AgIn2S4 in Fd-3m | r2SCAN | plasma frequency 2.00 eV | rms Fermi velocity 1.89 ×10⁵ m/s | resistivity times mean free path 25.4 ×10⁻¹⁶ Ω m²
sulvanite-type copper niobium sulfide | r2SCAN shifted to the HSE06 gap | refractive index at long wavelengths 2.54 | electronic permittivity 6.44 | refractive index at 589 nm 2.74 | Abbe number 9.3 | onset of direct absorption at 1 per μm 3.16 eV | calculated onset above band gap 0.53 eV
CaIr3Ge7 in R-3c | r2SCAN | states at the Fermi level 0.26 per eV per atom
TbInO3 in P63cm | r2SCAN | volume 14 Å³/atom [experiment: volume = 14.14 Å³/atom (273 K, diffraction)]
Ga$_{2}$ThCl$_{6}$ in P2$_{1}$/c, monoclinic | r2SCAN+rVV10 | volume 29 Å³/atom
Rb(NH$_{3}$)$_{2}$Se in C2/c, monoclinic | r2SCAN+rVV10 | permittivity at 633 nm (ε1) 1.8 | permittivity at 633 nm (ε2) 0.12
Rb$_{2}$PoBr$_{2}$Cl$_{4}$ in I4/m, tetragonal | r2SCAN+rVV10 | quadrupole coupling size (Cl) 27.8 MHz | highest NQR line (Cl) 13.9 MHz
Pb2HoAl3O8 in Pn-3m | r2SCAN | bulk over shear modulus 2.08 | longitudinal sound speed 5.37 km/s | transverse sound speed 2.91 km/s | mean sound speed 3.24 km/s | Debye temperature 392 K | minimum lattice thermal conductivity 1.0 W/(m K)
La$_{4}$CrGa$_{12}$ in Im-3m, cubic | r2SCAN | volume 21 Å³/atom
BaNiCuSb2 in I-4m2 | r2SCAN | absorption of a small sphere in water (400 to 700 nm) 21 μm²/μm³ | absorption of a small sphere in water (700 to 1350 nm) 6.7 μm²/μm³
ScAg$_{6}$Zn$_{5}$ in Cmmm, orthorhombic | r2SCAN | electrons per atom (filled shells, Sc 3d) 2.1 | band centre from the Fermi level (filled shells, Sc 3d) -2.12 eV | electrons per atom (filled shells, Ag 4d) 9.8 | band centre from the Fermi level (filled shells, Ag 4d) -5.41 eV | electrons per atom (filled shells, Zn 3d) 10 | band centre from the Fermi level (filled shells, Zn 3d) -7.74 eV
Hf$_{4}$NbIn$_{3}$ in P4/mmm, tetragonal | r2SCAN | reflectance (450 nm) 52 % | reflectance (550 nm) 53 % | reflectance (633 nm) 56 % | reflectance (650 nm) 57 %
Y$_{2}$WRu$_{5}$B$_{2}$ in P4/mbm, tetragonal | r2SCAN | permittivity at 633 nm (ε1) 14 | permittivity at 633 nm (ε2) 26
cotunnite hafnium oxide | r2SCAN | bulk modulus 251 GPa [experiment: bulk modulus = 340 GPa (PbCl2 type)]
NbV$_{2}$Mn$_{3}$ in P4/mmm, tetragonal | r2SCAN | reflectance (450 nm) 53 % | reflectance (550 nm) 57 % | reflectance (633 nm) 60 % | reflectance (650 nm) 60 %
PaCuGeO in P4/nmm, tetragonal | r2SCAN | calculated band gap 0.0 eV
AgPuF6 in P-31c | r2SCAN+U | mean Bader charge (Ag) 0.98 e | mean Bader charge (Pu) 2.93 e | mean Bader charge (F) -0.65 e
Cu$_{6}$ZnAl$_{2}$ in C2/c, monoclinic | r2SCAN | nearest neighbours (Cu–Cu) 2.48 Å | nearest neighbours (Cu–Zn) 2.49 Å | nearest neighbours (Cu–Al) 2.51 Å
NiAu$_{3}$Sn$_{6}$ in P2$_{1}$/c, monoclinic | r2SCAN | states at the Fermi level 0.39 per eV per atom
HgCdSnSe$_{4}$ in I-4, tetragonal | r2SCAN+rVV10 | formation energy -0.5 eV/atom
Cu$_{2}$AlTe$_{3}$ in Cc, monoclinic | r2SCAN+rVV10 | mean Bader basin volume (Cu) 16.5 Å³ | mean Bader basin volume (Al) 8.8 Å³ | mean Bader basin volume (Te) 38.5 Å³
HgWO$_{3}$F$_{2}$ in P2$_{1}$/m, monoclinic | r2SCAN shifted to the HSE06 gap | refractive index at 589 nm (at 21° from c) 1.88 | refractive index at 589 nm (along b) 2.00 | refractive index at 589 nm (at 40° from a) 2.02
Mn$_{2}$PdN in Pmmn, orthorhombic | r2SCAN | states at the Fermi level per eV per atom of its element (Mn 3d) 0.26 | states at the Fermi level per eV per atom of its element (Pd 4d) 0.17 | states at the Fermi level per eV per atom of its element (N 2p) 0.19
Pd$_{9}$PtZn$_{2}$ in P4/mmm, tetragonal | r2SCAN | resistivity times mean free path along worst axis 14.2 ×10⁻¹⁶ Ω m²